Simulation summary

HgK2O2 [I4/mmm] | optB86b-vdW | cell volume per atom 21 Å³/atom [experimental value: volume 21.42 Å³/atom (diffraction)]
InNaSb [C2/m] | r2SCAN meta-GGA | magnetic moment per atom 0.0 μB per atom
Ca3Co16GaO32 [P1] | r2SCAN+U | volumetric mass density 4.71 g/cm^3 | signed distance to the hull of all other phases (positive above) 85 meV per atom
As4Ga4HgS [R3m] | DD-RSH-CAM with spin-orbit coupling | computed electronic band gap 1.1 eV
double perovskite La2MgO6Ti | r2SCAN meta-GGA | bulk elastic modulus 158 GPa
BaBi2Ga [Cccm] | r2SCAN+rVV10 | volumetric mass density 7.99 g/cm^3 | signed distance to the hull of all other phases (positive above) 89 meV per atom | cohesive energy 3.14 eV per atom | electronic DOS g(E_F) 0.43 per eV per atom
GeZr3 [P4_2/n] | r2SCAN+rVV10 | volumetric mass density 6.87 g/cm^3 | signed distance to the hull of all other phases (positive above) 11 meV per atom | cohesive energy 6.11 eV per atom | electronic DOS g(E_F) 0.99 per eV per atom
rock-salt CaO [Fm-3m] | r2SCAN+U+rVV10 | cell volume per atom 14 Å³/atom [experimental value: volume 13.97 Å³/atom (293 K, diffraction)]
Ag4Ga4Hf3(010) slab [Immm] | r2SCAN meta-GGA | γ_surf 1.2 J m⁻²
O8SrThV2 [I-4m2] | r2SCAN meta-GGA | magnetic moment per atom 0.0 μB per atom
CaN2Zn2 [P-3m1] | HSE06 hybrid DFT | cell volume per atom 12 Å³/atom
Mg4Mo2O9 [C2/c] | HSE06 with spin-orbit coupling where it matters, over all directions (remark: without spin-orbit coupling) | electron band mass 8.83 m₀
Ra2HoNbO6 [Fm-3m] | r2SCAN meta-GGA | cell volume per atom 15 Å³/atom
BF8N [Pbcm] | r2SCAN+rVV10 | cell volume per atom 12 Å³/atom
Ca4O9Ta2 [P-3c1], Cl interstitial defect | the study of a defect (r2SCAN, against HSE06's band edges) | defect formation energy at mid-gap under the most favorable growth conditions 2.75 eV | energy to form the interstitial from its elemental reservoir at a mid-gap Fermi level 1.40 eV
Mo2O8P [P2_12_12_1] | r2SCAN+U | bulk elastic modulus 65 GPa